Simulation summary

cubic strontium titanate [Pm-3m, cubic] by GW (G0W0 from PBE) => calculated band-gap energy 3.30 eV [measured: band gap = 3.2 eV (298 K)]
tetragonal BeCd3O4 [I-42m, tetragonal], at the lattice parameters of BeZn3O4 by GGA-PBEsol (remark: doubtful) => calculated band-gap energy 0.39 eV
monoclinic HfSnGe2O8 [Cm, monoclinic], at the lattice parameters of HfTiGe2O8 by GGA-PBE => calculated band-gap energy 2.54 eV
beta-indium monoselenide [P6_3/mmc, hexagonal] by PBE0 => calculated band-gap energy 1.69 eV [measured: band gap = 1.34 eV (12 K, photoluminescence)]
rutile tin dioxide, biaxial ε_∥ = +1.6%, (001) plane by GLLB-SC => calculated band-gap energy 2.84 eV [measured: unstrained SnO2 (rutile, P42/mnm): band gap = 3.5 eV]
monoclinic LiCa4GaAs4 [Cm, monoclinic], uniaxially strained by +2.4% along [001] by HSE06@PBE => calculated band-gap energy 0.82 eV
GeSSe, freestanding sheet, at the lattice parameters of SnSSe by LAK => calculated band-gap energy 0.81 eV
tetragonal Cu3In2GaSe6 [P-4m2, tetragonal], biaxial ε_∥ = -1%, (001) plane by PBE0 => calculated band-gap energy 1.51 eV
MgHg2Te3 [P3m1] by PBE+D3 => calculated band-gap energy 0.00 eV
gamma-triphosphorus pentanitride, P = 4 GPa by HSE06@PBE => calculated band-gap energy 4.17 eV [measured: P3N5 (amorphous): optical gap = 5.1 eV (film, approximate value)]
beta-MoSi2 [P6222] by GLLB-SC => calculated band-gap energy 0.26 eV
tetragonal HZO [I-42m, tetragonal] by PBE0 => calculated band-gap energy 6.71 eV
trigonal WMoS2Se2 [P3m1, trigonal] by GLLB-SC => calculated band-gap energy 1.15 eV [measured: WMoS2Se2 (alloy, P63/mmc): optical gap = 1.74 eV (nanostructure, UV-Vis absorbance)]
trigonal HfTiSi2C4 [P3m1, trigonal], +3% biaxial strain parallel to (0001), zero out-of-plane strain by vdW-DF-cx => calculated band-gap energy 1.06 eV
monoclinic tungsten diphosphide [C2/m, monoclinic] by optB88-vdW => calculated band-gap energy 0.00 eV [measured: WP2 (Cmc21): band gap = 0 eV (a metal, no gap)]
Zr2S3Se [P3m1] by HSEsol => calculated band-gap energy 1.02 eV
orthorhombic lithium iron phosphate [Fdd2, orthorhombic] by GGA-PBE => calculated band-gap energy 0.21 eV
Hf3SnO8 [P-43m] by PBE0 => calculated band-gap energy 6.21 eV
La2Cl3I3 [Amm2] by HSEsol => calculated band-gap energy 2.71 eV
cuprite cuprous oxide by PBE+D4 => calculated band-gap energy 0.53 eV [measured: band gap = 2.2 eV (cuprite)]
ZrSiO4 [F-43m], on the lattice of GeSiO4 by HSEsol => calculated band-gap energy 6.68 eV [measured: unstrained ZrSiO4 (amorphous): band gap = 6.0 eV]
Cs3KAg2Sb2 [Pm], +3% biaxial strain in the (001) plane, other dimensions held by revPBE => calculated band-gap energy 1.07 eV
aluminum nitride by GW (G0W0 from PBE) => calculated band-gap energy 5.78 eV [measured: band gap = 6.28 eV (wurtzite, 300 K)]
tetragonal PbZnTe2 [P-4m2, tetragonal] by PBEsol+U => calculated band-gap energy 0.25 eV
Li2O [Fm-3m] by WC => calculated band-gap energy 5.15 eV [measured: band gap = 8.0 eV]
monoclinic Bi3SbSe3Te3 [Pm, monoclinic] by PBE+D3(BJ) => calculated band-gap energy 0.34 eV
monoclinic Ga4TeSeS2 [Pm, monoclinic] by GGA-PBEsol => calculated band-gap energy 1.15 eV
SnGe3Si2N8 [Pm], +1.6% uniaxial strain along [010], other dimensions held by HSE06@PBE => calculated band-gap energy 3.49 eV
tetragonal MgZn2O3 [I-4m2, tetragonal] by vdW-DF-C09 => calculated band-gap energy 1.53 eV [measured: MgZn2O3 (alloy, P63mc): band gap = 3.99 eV (film, optical transmission)]
trigonal Hf2GeSiO8 [P3m1, trigonal], at the lattice parameters of W2GeSiO8 by GGA-PBEsol => calculated band-gap energy 3.97 eV
hexagonal cesium copper trichloride [P6_3/mmc, hexagonal] by HSE => calculated band-gap energy 0.00 eV [measured: CsCuCl3 (hexagonal, P6122): optical gap = 2.2 eV (film, 298 K, direct, UV-Vis Tauc plot)]
trigonal In6PAs3Sb2 [P3m1, trigonal] by LAK => calculated band-gap energy 0.00 eV